Simulation summary

At the DFT (PBE) level, N_S (site 1 of 3) in trigonal PtSn2S6 (P-3m1) (on 1 of 24 sublattice sites) shows a largest local magnetic moment (spin contribution) of 0.293 Bohr magnetons. According to PW91, rhombohedral AlFeBi2O6 (R3) has a largest local magnetic moment (spin contribution) of 4.018 Bohr magnetons. According to PBE+D3(BJ), Bi substituting for Se in WVS3Se (P3m1) (1 in 4) has a largest local magnetic moment (spin contribution) of 0.298 Bohr magnetons. At the WC level, Cr2CdS4 thiospinel shows a largest local magnetic moment (spin contribution) of 2.863 Bohr magnetons. Experimentally, it has an ordered moment of 3 μB (normal cubic spinel, single crystal, for Cr, 2 K, SQUID magnetometry). According to HSE06 hybrid DFT, Al_As^0 (site 2 of 2) in tetragonal Al4SbAs3 (P-42m) (+1.5% biaxial strain in the (001) plane, 64-atom supercell) has a largest local magnetic moment (spin contribution) of 0.155 Bohr magnetons. According to DFT-LDA, CdCl2-type CoCl2 (R-3m) has a largest local magnetic moment (spin contribution) of 2.463 Bohr magnetons. In experiments on it, the ordered moment is 3.1 μB (rhombohedral, for Co, neutron diffraction). At the HSE06 hybrid DFT level, rhombohedral Ni2O3 (R-3c) shows a largest local magnetic moment (spin contribution) of 1.177 Bohr magnetons. At the r2SCAN meta-GGA level, trigonal Mn2Na14O9 (P-3) shows a largest local magnetic moment (spin contribution) of 4.334 Bohr magnetons. At the TPSS level, MnSe (R-3m) shows a largest local magnetic moment (spin contribution) of 4.243 Bohr magnetons. According to DFT-LDA, VSn3O8 (Immm) has a largest local magnetic moment (spin contribution) of 0.933 Bohr magnetons. According to DFT-LDA, a nanosheet of monoclinic VAlSe2S2 (Pm) (number of layers: 1) has a largest local magnetic moment (spin contribution) of 0.382 Bohr magnetons. At the HSE03 level, orthorhombic NbTaV2O8 (Pmm2) shows a largest local magnetic moment (spin contribution) of 1.779 Bohr magnetons.